revPBE+D3 gives MoI2 [Cmce] a volume per atom of 32.8 Å^3/atom. Measurements on MoI2 (Cmce) find a volume of 34.64 Å³/atom (diffraction).